Computed values

- AgPd3 (#65): DFT (r2SCAN) volume 15.4 Å^3/atom
- Al3IrSc3Ge2 (#189): DFT (r2SCAN) volume 17.4 Å^3/atom
- Ga3Pd4MgY2 (#115): DFT (r2SCAN) volume 18.6 Å^3/atom
- Cu2Pt5Pd5 (#12): DFT (r2SCAN) volume 14.5 Å^3/atom
- Li6TlIrO6 (R-3m): DFT (r2SCAN) volume 10.0 Å^3/atom
- AlAgLa3 (#12): DFT (r2SCAN) volume 29.3 Å^3/atom
- BiDyNa2Se4 (#10): r²SCAN+rVV10 volume 25.7 Å^3/atom
- PtPd2Cr (#123): DFT (r2SCAN) volume 14.8 Å^3/atom
- C10H7Br3N2O (#2): r²SCAN+rVV10 volume 12.3 Å^3/atom; vs lab value: volume 12.64 Å³/atom (93 K, diffraction)
- RhDy2Si3 (#194): DFT (r2SCAN) volume 18.9 Å^3/atom
- TaY2La3N6 (#12): DFT (r2SCAN) volume 15.2 Å^3/atom
- Ba10Ag4Au (R-3m): DFT (r2SCAN) volume 44.2 Å^3/atom
- AuPd2Ca2 (#71): DFT (r2SCAN) volume 21.6 Å^3/atom
- CrVB4 (#119): DFT (r2SCAN) volume 7.8 Å^3/atom
- InNi8Y3 (#160): DFT (r2SCAN) volume 14.7 Å^3/atom
- Al3CuRh2 (#123): DFT (r2SCAN) volume 13.1 Å^3/atom
- InCo4Y2Ge3 (#115): DFT (r2SCAN) volume 16.6 Å^3/atom
- C13H10N2O6S (#2): r²SCAN+rVV10 volume 9.7 Å^3/atom
- Sn3Ta12As (#47): DFT (r2SCAN) volume 18.1 Å^3/atom
- DyPN2 (#59): DFT (r2SCAN) volume 15.5 Å^3/atom
- WNbSrBaO6 (#216): r²SCAN+U volume 13.6 Å^3/atom
- CaPdZn (Pnma): DFT (r2SCAN) volume 19.9 Å^3/atom
- Hf2TiPd3 (Cmmm): DFT (r2SCAN) volume 17.6 Å^3/atom
- IrSr6Ba8 (#148): DFT (r2SCAN) volume 59.2 Å^3/atom